First-principles data

| Crystal | Space group | Case | Functional | Cell volume per atom [Å³/atom] | expt. |
|---|---|---|---|---|---|
| ScRbO2 | R-3m | - | SevenNet-l3i5 (machine-learned potential) | 15.1 | ScRbO2 (P63/mmc): volume = 14.63 Å³/atom (diffraction) |
| tetragonal Y3Au2In | No. 123 | biaxial ε∥ = +2%, (100) plane | r2SCAN | 24.7 | - |